First-principles data

Crystal & Space group & Method & Result & lab value \\
\hline
WPaO₄ & No. 119 & HSE06 & computed band gap 1.7 eV & - \\
In2GeS4 & C2/m & r2SCAN & gap slope with pressure -37.1 meV/GPa; computed gap slope with log volume 2.12 eV; computed least direct gap slope with log volume 4.34 eV; hydrostatic bulk modulus 57.1 GPa & - \\
Sc₃As₂ & No. 62 & r2SCAN & volume 21 Å³ per atom & volume = 20.49 Å³/atom (diffraction) \\
In₄Ag₂Cu & No. 12 & r2SCAN & formation energy 0.0 eV per atom & - \\